intermetallic Hf2PdIr [Fm-3m] by r2SCAN-L -> calculated electronic band gap 0.00 eV
wurtzite GaAs [P63mc], -0.5% biaxial strain in the (11-20) plane by optB88-vdW -> calculated electronic band gap 0.38 eV [expt.: unstrained GaAs (F-43m): band gap = 1.5 eV (0 K)]
SnSi3 (tin silicide) [P-4m2], under an applied pressure of 2 GPa by PBEsol (remark: doubtful: the gap is so narrow that the bands may be crossed or inverted) -> calculated electronic band gap 0.04 eV
Hf1 S1 Te7 Zr3 [P3m1] by r2SCAN+rVV10 -> calculated electronic band gap 0.00 eV
NaAlSbH [P63mc] by r2SCAN+D3(BJ) -> calculated electronic band gap 1.98 eV
SnBrI [C2/m] by DD-RSH-CAM -> calculated electronic band gap 2.93 eV
Ba2Mg3Si [R-3m] by HSE06 -> calculated electronic band gap 0.00 eV
Lu2Y2GaN5 (lutetium yttrium gallium nitride) [R-3m], lattice parameters set to Lu2In2GaN5 values by PBE0 -> calculated electronic band gap 1.89 eV
Cs1 H1 Na1 P1 [P3m1], under an applied pressure of 3 GPa by QSGW -> calculated electronic band gap 3.28 eV
B3 K1 S5 [P1], under uniaxial strain of +2.4% in the [010] direction, other dimensions fixed by HSE06 -> calculated electronic band gap 3.65 eV
Ca1 Se4 Te1 Zn4 [Imm2] by HSE06 -> calculated electronic band gap 2.02 eV
intermetallic WPdPt [Cmcm], +2.4% (100) biaxial strain by HSEsol -> calculated electronic band gap 0.00 eV
intermetallic BaZn2AlSn [Fmm2] by HSE06 -> calculated electronic band gap 0.00 eV
Sr2Ir2GaGe [P4mm] by LDA -> calculated electronic band gap 0.00 eV
O3 Te1 [R-3c], -1% (0001) biaxial strain by HSE06 -> calculated electronic band gap 3.06 eV [expt.: unstrained O3 Te1 (R-3c): band gap = 3.1 eV (reanalysis of a published diffuse reflectance spectrum)]
TiSnTe4 [P3m1], +0.75% biaxial strain in the (0001) plane by TM -> calculated electronic band gap 0.00 eV